Calculated properties

Crystal & Symmetry & Case & lab value & Functional & Remark & Result \\
\hline
NaLaZr$_2$O$_6$ & I$\bar{4}$2m & (001) in-plane biaxial strain of -2% & - & PBE & - & perpendicular strain ε$_⊥$ along the (001) normal 1.332 % \\
HfCl$_4$ (hafnium(IV) chloride) & P2/c & - & a = 6.327, b = 7.377, c = 6.2 Å (diffraction, on the paper's own axes), density 3.9 g/cm³ & PBE+D3(BJ) & - & a-axis lattice constant 6.288 angstrom; lattice parameter b 7.340 angstrom; c-axis length 6.176 angstrom; theoretical density 3.942 g/cc; mean nearest-neighbour distance 2.384 angstrom; lattice angle β of the conventional cell 108.8 ° \\
Mg$_2$AsH & P4/mmm & - & - & PET-OMAD-S (machine-learned potential) & without LO-TO splitting & highest phonon wavenumber at q = 0 (without LO–TO splitting) 885 cm-1 \\
tetragonal BaTiO3 & P4mm & +1% uniaxial strain along [001], other dimensions held & - & rigid-ion Morse (force field) & doubtful & ΔE vs. the undeformed cell 0.891 meV atom⁻¹; tension-positive uniaxial stress 2.177 GPa \\
Bi$_3$SbS$_6$ & R$\bar{3}$m & - & - & MACE-MPA-0+D3(BJ) (machine-learned potential) & - & C44 16.16 GPa \\
Ba3Zr2HfO9 & P-3m1 & - & - & revTPSS & - & m$_e$* 0.49 m0 \\
ordered Mg$_{0.5}$Zn$_{0.5}$O & R3m & - & - & r2SCAN & - & a-axis lattice constant 3.228 angstrom; c-axis length 15.71 angstrom; theoretical density 4.277 g/cc; mean nearest-neighbour distance 1.967 angstrom \\
ScCu$_2$InO$_4$ & P2/m & - & - & PBE & - & static dielectric constant 12.0 \\
Pb$_2$SnTiO$_6$ & P4/mmm & - & - & PBE0 & - & computed E$_{gap}$ 4.14 eV \\
PbCl2-type cadmium difluoride & - & - & CdF2 (Fm-3m): smallest direct gap 8.4 eV & optB88-vdW & - & computed lowest direct band-gap energy E$_{dir}$ 2.868 eV \\
BaLaCo$_2$O$_6$ & P4/mmm & (001) in-plane biaxial strain of -1% & - & PBEsol & - & cell volume per atom 11.1 Å³ per atom \\
HfWTi$_2$O$_8$ & Cmm2 & - & - & PBE & doubtful: it includes the strain energy of another functional's geometry & ΔH$_f$ -2.77 eV atom⁻¹ \\
Ni$_3$TeO$_6$ (trinickel tellurate) & R3 & - & ordered moment 1.93 μB (for Ni, taken as equal on the three Ni sites, at 1.5 K, by neutron diffraction, on a powder) & PBE & - & maximum spin magnetic moment on a single atom 1.511 μB \\
anatase titanium(IV) oxide & - & (001) in-plane biaxial strain of +2.4% & unstrained TiO2 (anatase, I41/amd): electron mass 1 m_e (approximate) & GFN1-xTB (tight binding) & doubtful & m$_e$* 1.16 m0 \\
Li$_2$Mn$_3$GaO$_8$ & R$\bar{3}$m & +1.5% shear deformation between [11$\bar{2}$0] and [0001] & - & PBEsol & - & electronic density of states near the Fermi level (within about 0.4 eV) 0.247 states/eV per atom; degree of spin polarisation around E$_F$ -95.46 %; maximum spin magnetic moment on a single atom 2.511 μB; ΔE vs. the undeformed cell 0.432 meV atom⁻¹; σ$_{shear}$ 0.896 GPa \\
ordered Sc$_{0.75}$Al$_{0.25}$N & Pm & - & - & HSE06 & - & computed lowest direct band-gap energy E$_{dir}$ 2.833 eV \\
InSn & P63/mmc & - & - & rev-vdW-DF2 & - & electronic density of states near the Fermi level (within about 0.2 eV) 0.515 states/eV per atom \\
tetragonal hafnium(IV) oxide & - & (001) in-plane biaxial strain of -2% & unstrained HfO2 (P21/c): volume 11.53 Å³/atom (diffraction) & MACE-MPA-0 (machine-learned potential) & - & cell volume per atom 10.9 Å³ per atom \\
ZnCdAl$_4$O$_8$ & F$\bar{4}$3m & - & - & PBEsol & - & ΔH$_f$ -2.59 eV atom⁻¹ \\
Ba2FeCrF9 & P21 & - & - & PBE+U & - & a-axis lattice constant 5.875 angstrom; lattice parameter b 7.699 angstrom; c-axis length 9.064 angstrom; lattice angle β of the conventional cell 91.70 ° \\
γ-tin difluoride & P4$_1$2$_1$2 & - & SnF2 (C2/c): formation enthalpy -648.5 kJ/mol (298.15 K) & PBEsol & - & ΔH$_f$ -2.28 eV atom⁻¹ \\
V$_2$Mn$_2$Fe$_{11}$Ge$_5$ & R$\bar{3}$m & - & - & PBE & - & cell volume per atom 11.6 Å³ per atom \\
NbVGa$_6$ & C2/m & - & - & revPBE & doubtful: it includes the strain energy of another functional's geometry & ΔH$_f$ -0.17 eV atom⁻¹ \\
YAg$_2$ & P6/mmm & - & - & MACE-MPA-0 (machine-learned potential) & - & cell volume per atom 22.5 Å³ per atom \\